First-principles data

crystal	space group	functional	atomic volume [A^3/atom]	expt.
La2Ni2Pd	P4/mbm	DFT-r2SCAN	21	-
Ba2Au7Zn	P-4m2	DFT-r2SCAN	24	-
La2MgZnS5	Cmc21	DFT-r2SCAN	21	-
RbCoIrCl6	C2	r2SCAN+U+rVV10	27	-
YMgCo	P-62m	DFT-r2SCAN	21	-
Ti3AgN	Pm-3m	DFT-r2SCAN	14	-
MnF3·3H2O	P21/c	r2SCAN+U+rVV10	9	volume = 9.83 Å³/atom (293 K, diffraction)
LiGaHfCl6	P-31c	r2SCAN+rVV10	25	-
Ti3Pd2Sn3	P-62m	DFT-r2SCAN	18	-
SrCaMg30O32	P4/mmm	DFT-r2SCAN	10	-
Ca2Cu3Ga2	C2/m	DFT-r2SCAN	19	-
Hf5Ga	Cmmm	DFT-r2SCAN	21	-
Y6In2Al	P-62m	DFT-r2SCAN	29	-
Na2BiS3	P-1	DFT-r2SCAN	24	-
Cd5(BO3)3Cl	Cm	DFT-r2SCAN	13	volume = 12.50 Å³/atom (296 K, diffraction)
SrYbAl3O7	Cmm2	DFT-r2SCAN	13	-
Ni9In2Sn	P4/mmm	DFT-r2SCAN	13	-
RbOs2O8	P-1	r2SCAN+rVV10	16	-
BaCaAu2Sn2	P-3m1	DFT-r2SCAN	27	-
NaFeMo2O8	C2/c	r2SCAN+U	15	-
PaCo2SiC	Cmcm	DFT-r2SCAN	13	-
CoTiV4O12	C2	r2SCAN+U	14	-
SrInPuCl6	P-31c	r2SCAN+U	34	-
AgAlSiO4	I-4	DFT-r2SCAN	14	-